First-principles data

We ran HSE on Ge2SO3 [Cm] and found that its theoretical bandgap is 2.02 eV.

When chalcopyrite copper aluminum diselenide is calculated with HSE, the theoretical bandgap is 2.30 eV. When it is measured, the band gap is 2.71 eV (chalcopyrite).

When Sc3Se2S2 [C2/m] is calculated with HSE, the theoretical bandgap is 0.00 eV.

We ran HSE on In₃Al₂P₃As₂ [#44] ((001) plane strained biaxially by +2%, remaining dimensions unchanged) and found that its theoretical bandgap is 1.41 eV.

We ran HSE on V₃Re [#65] and found that its theoretical bandgap is 0.00 eV. In experiments on V3Re (A15, Pm-3n), the band gap is 0 eV (a metal, no gap).

When Cu₂Al₃ [#164] (uniaxially strained by +2% along [112̄0], zero transverse strain) is calculated with r²SCAN, the theoretical bandgap is 0.00 eV.

When MgSn₄Se₅ [#166] (+0.5% isotropic strain within the (0001) plane) is calculated with HSE, the theoretical bandgap is 0.00 eV.

We ran vdW-DF3-opt2 on WNbGe₂ [#187] and found that its theoretical bandgap is 0.00 eV.

When VTiSi [P4/nmm] (on the lattice of ZrTiSi) is calculated with r²SCAN, the theoretical bandgap is 0.00 eV.

We ran r2SCAN+D3(BJ)-ATM on AlB4N5 [I-4m2] and found that its theoretical bandgap is 3.90 eV.

We ran PBEsol+D3 on CdO [P42/mnm] and found that its theoretical bandgap is 0.00 eV. As measured, CdO (Fm-3m) has a band gap of 0.8 eV.

When Au₂Sn [#139] is calculated with HSE12+SOC, the theoretical bandgap is 0.00 eV.